Calculated properties

MACE-MPA-0 (machine-learned potential) gives RbHgBiBr6 [P312] a volume of 42.2 Å³ per atom.
r²SCAN+rVV10 gives SnGeBi2Te5 [R3m] (+0.8% uniaxial strain along [1-100]) a volume of 33.1 Å³ per atom.
LDA gives HfTi₂NbN₄ [P3m1, no. 156] a volume of 9.9 Å³ per atom.
BEEF-vdW gives Ta₂ZrC₃ [P4/nmm, no. 129] a volume of 11.8 Å³ per atom.
PET-OMat-S (machine-learned potential) predicts that rock-salt GaN has a volume of 9.8 Å³ per atom. In the lab, GaN (P63mc) shows a volume of 11.52 Å³/atom (diffraction).
LDA predicts that NaCl-type CsI has a volume of 51.7 Å³ per atom. Experiment gives CsI (Pm-3m) a volume of 47.62 Å³/atom (diffraction).
HSE gives AlB2-type ScB₂ (biaxial ε∥ = -0.8%, (0001) plane) a volume of 9.8 Å³ per atom. Experiment gives unstrained ScB2 (P6/mmm) a volume of 10.08 Å³/atom (diffraction).
r²SCAN+rVV10 predicts that MgIn₃ [I4/mmm, no. 139] has a volume of 23.9 Å³ per atom.
r²SCAN predicts that MgCrO₄ [Cmcm, no. 63] has a volume of 12.1 Å³ per atom. As measured, it has a volume of 11.78 Å³/atom (diffraction).
PET-OMAD-S (machine-learned potential) gives Pt₂B [Pnnm, no. 58] a volume of 12.8 Å³ per atom.
GGA-PBEsol gives Ta₃Mo₂Rh [P4/mmm, no. 123] a volume of 16.1 Å³ per atom.
HSE gives MnFeSn₂ [Fm3̄m, no. 225] a volume of 20.2 Å³ per atom.
WC predicts that Pd₅In₂Cu [I4/mmm, no. 139] has a volume of 15.5 Å³ per atom.
GGA-PBEsol predicts that TaWCN [Pmm2, no. 25] has a volume of 10.5 Å³ per atom.
PET-OMAD-S (machine-learned potential) predicts that BaZn [Pm3̄m, no. 221] has a volume of 31.9 Å³ per atom.
SCAN+rVV10 predicts that Ni2In-type CaH₂ [P6₃/mmc, no. 194] (initialized in the P63/mmc phase) has a volume of 11.0 Å³ per atom. Experimentally, CaH2 (Pnma) has a volume of 12.25 Å³/atom (150 K, diffraction).